Computed values

We ran GGA-PBEsol on Ge2SSe3 (#5) ((001)-plane biaxial strain: +2.4%) and found that its V/N is 26.6 Å3/atom.

When InGa5As6 (indium gallium arsenide) (#156) is calculated with GGA-PBEsol, the V/N is 23.6 Å3/atom.

We ran MACE-MPA-0 (machine-learned potential) on MoFe3Ge4 (molybdenum iron germanide) (#146) and found that its V/N is 13.6 Å3/atom.

When VWN2 (vanadium tungsten nitride) (#25) (at 10 GPa) is calculated with r²SCAN, the V/N is 9.2 Å3/atom.

We ran GGA-PBE on CsCl-type LiAg (#221) and found that its V/N is 15.8 Å3/atom. In the lab, it shows a volume of 15.90 Å³/atom (diffraction).

We ran GGA-PBEsol on PdAuSn6Bi2 intermetallic (#3) and found that its V/N is 25.2 Å3/atom.

We ran PET-OMAD-S (machine-learned potential) on InGaNSb (Pmc21) (+2% uniaxial strain along [001]) and found that its V/N is 21.1 Å3/atom.

When TaAl5 intermetallic (#164) is calculated with GGA-PBEsol, the V/N is 16.6 Å3/atom.

We ran r²SCAN on L12 FePd3 and found that its V/N is 14.4 Å3/atom.

When W3Mo2 intermetallic (#69) ((100)-plane biaxial strain: -2.4%) is calculated with GGA-PBEsol, the V/N is 15.1 Å3/atom.

We ran PET-OMat-S+D3(BJ) (machine-learned potential) on W4Se7Te (#6) ((001)-plane biaxial strain: -0.8%) and found that its V/N is 20.4 Å3/atom.

We ran GGA-PBEsol on Nb5P6 (P63/mcm) and found that its V/N is 16.4 Å3/atom.